DFT results

orthorhombic YF3 [Pnma] was studied in PBE+D3, where its theoretical minimum direct band gap equals 7.77 eV.
Ti3GeC2 [P63/mmc] was studied in optB88-vdW, where its E_form equals -0.9 eV atom⁻¹.
LiIn [Fd-3m] was studied in BEEF-vdW (remark: from a calculation that gave no moduli), where its stiffness matrix element C11 equals 29.0 GPa, its stiffness matrix element C12 equals 31.4 GPa, its stiffness matrix element C13 equals 31.4 GPa, its stiffness matrix element C33 equals 29.0 GPa, its stiffness matrix element C44 equals 20.2 GPa and its stiffness matrix element C66 equals 20.2 GPa. In experiments on it, the C11 is 55.89 GPa (single crystal, 293 K, ultrasonic), the C12 is 41.69 GPa (single crystal, 293 K, ultrasonic) and the C44 is 26.66 GPa (single crystal, 293 K, ultrasonic).
Within evGW0, Zn3As2 [P42/nmc] (on the r2SCAN structure) is found to have a theoretical electronic band gap of 0.6 eV. Experimentally, Zn3As2 (I41/acd) has a band gap of 1.0 eV.
Within r2SCAN0, gamma-Sn3N4 is found to have a theoretical minimum direct band gap of 2.90 eV. As measured, it has a band gap of 1.6 eV (powder, soft X-ray absorption and emission spectroscopy).
Within LAK, rutile MgF2 [P42/mnm] (remark: without LO-TO splitting) is found to have a highest optical phonon frequency at Γ of 529 1/cm. When it is measured, the highest zone-centre phonon is 511.2 cm⁻¹ (rutile, single crystal, 300 K, Raman spectroscopy).
Within r2SCAN+D4, LiTi2O4 spinel is found to have an a of 8.366 Å. In experiments on it, a = 8.405 Å (spinel, powder X-ray diffraction).
B2 CsBr (r2SCAN+rVV10 optimized structure) was studied in LC-ωPBE, where its theoretical minimum direct band gap equals 10.88 eV. Measurements on it find a band gap of 7.3 eV.
full-Heusler Ni2HfSn was studied in optB86b-vdW, where its atomic volume equals 15 Å³/atom. As measured, Ni2HfSn (Fm-3m) has a volume of 15.19 Å³/atom (diffraction).
Within HSEsol, rock-salt EuSe [Fm-3m] is found to have an ε(0) of 13. In the lab, it shows a static permittivity of 9.4.
Within optB86b-vdW, AgIO3 [Pca21] is found to have a theoretical minimum direct band gap of 2.23 eV. Experiment gives AgIO3 (Pca21) a band gap of 3.4 eV (approximate value).
Within HSE06, KTiO(AsO4) [Pna21] is found to have a theoretical electronic band gap of 5.0 eV. When it is measured, the optical gap is 3.29 eV (along a, polarized transmission).